Calculated properties

Compound, Symmetry, System, Theory, Remark, Result, experimental value
Ba2SiO4, No. 70, -, HSE, -, calculated minimum direct band gap 5.768 eV, -
YLu3O6, No. 156, with the lattice vectors of La3YO6, LAK, -, calculated minimum direct band gap 3.688 eV, -
rhombohedral InSe, -, uniaxially strained by -3% along [1-100], rVV10, doubtful: the gap is so narrow that the bands may be crossed or inverted, calculated minimum direct band gap 0.091 eV, "unstrained InSe (rhombohedral, R3m): smallest direct gap 1.35 eV"
AcSBr, No. 129, -, r2SCANh, -, calculated minimum direct band gap 4.512 eV, -
CuPS3, No. 136, pressure: 4 GPa, DD-RSH-CAM, -, calculated minimum direct band gap 2.715 eV, "CuPS3 (P42/mnm) at ambient pressure: band gap 2.2 eV (298 K, UV-vis diffuse reflectance)"
HfLaSbO6, No. 149, -, optB88-vdW, -, calculated minimum direct band gap 3.499 eV, -
ordered In0.25Al0.75N, No. 156, -, HSE, -, calculated minimum direct band gap 2.595 eV, -
ordered Mg0.5Hg0.5O, No. 166, "[0001] axis strained by +2.4%, remaining dimensions unchanged", r²SCAN, doubtful: two programs disagree under PBEsol, calculated minimum direct band gap 2.417 eV, -
ordered Sc0.5Al0.5N, No. 160, pressure: 6 GPa, PBE0, -, calculated minimum direct band gap 5.138 eV, -
HfSe2, No. 61, -, HSE, -, calculated minimum direct band gap 1.610 eV, "HfSe2 (1T, P-3m1): smallest direct gap 2.02 eV (reflectivity)"
YInSc2N4, No. 12, -, evGW0@r2SCAN, -, calculated minimum direct band gap 2.192 eV, -
scheelite-type CaMoO4, I41/a, -1.5% uniaxial strain along [110], HSE, -, calculated minimum direct band gap 5.028 eV; strain energy 1.025 meV atom⁻¹; stress along the uniaxial loading direction (positive for tension) -1.678 GPa, "unstrained CaMoO4 (tetragonal scheelite, I41/a): band gap 3.79 eV (powder, UV-vis diffuse reflectance)"
CH3Cl, No. 36, -, HSE06+D3, -, calculated minimum direct band gap 7.269 eV, -
TiSiC2, No. 160, pressure: 3 GPa, r2SCANh, -, calculated minimum direct band gap 2.230 eV, -
ZnLuAsO, No. 129, -, DD-PBE0, -, calculated minimum direct band gap 1.676 eV, -
SnAl2Se, No. 122, -, HSE, -, calculated minimum direct band gap 1.615 eV, -
ferroelectric TaLiO3, No. 161, -, HSE, -, calculated minimum direct band gap 5.393 eV, smallest direct gap 4.9 eV (298 K)
Ga2AlBP4, P3m1, -, DSH, -, calculated minimum direct band gap 1.464 eV, -
C2F6S, No. 11, pressure: 3 GPa, HSE06+D3(BJ), -, calculated minimum direct band gap 7.003 eV, -
SrH2PbO2BrCl, No. 8, -, GW (G0W0 from PBEsol), -, calculated minimum direct band gap 4.890 eV, -
InNaSe2, No. 5, with the lattice vectors of NaInS2, MS2, -, calculated minimum direct band gap 1.803 eV, -
NbCuO3, No. 12, "+3% biaxial strain in (100), no Poisson relaxation", DD-RSH-CAM, -, calculated minimum direct band gap 3.185 eV, "unstrained NbCuO3 (C2/m): smallest direct gap 2.09 eV (powder, diffuse reflectance)"
BaHBrCl, No. 6, -0.5% biaxial strain parallel to (001), HSE, -, calculated minimum direct band gap 6.381 eV, -
Y2O2Se, No. 164, +3.6% biaxial strain parallel to (0001), DD-RSH-CAM, -, calculated minimum direct band gap 4.070 eV, -
ordered Sr0.5Ca0.5S, No. 166, -, DD-RSH-CAM, -, calculated minimum direct band gap 4.778 eV, -
In4Ca2SO7, No. 160, -, r²SCAN, -, calculated minimum direct band gap 1.999 eV, -
calcite CaCO3, No. 167, +1.5% biaxial strain parallel to (10-10), GW (G0W0 from HSE06), -, calculated minimum direct band gap 8.939 eV, -
YO2, Immm, -, r²SCAN, -, calculated minimum direct band gap 4.095 eV, -
PbBiO2F, P21/m, -0.75% uniaxial strain along [001], HSE, -, calculated minimum direct band gap 3.414 eV, -
ordered Ca0.25Sr0.75S, No. 123, -, LDA, -, calculated minimum direct band gap 2.131 eV, -
ZnMg6Se3Te4, No. 160, -, HSE, -, calculated minimum direct band gap 2.569 eV, -
Mg4ZnS2Se3, Imm2, -, PBE0, -, calculated minimum direct band gap 4.265 eV, -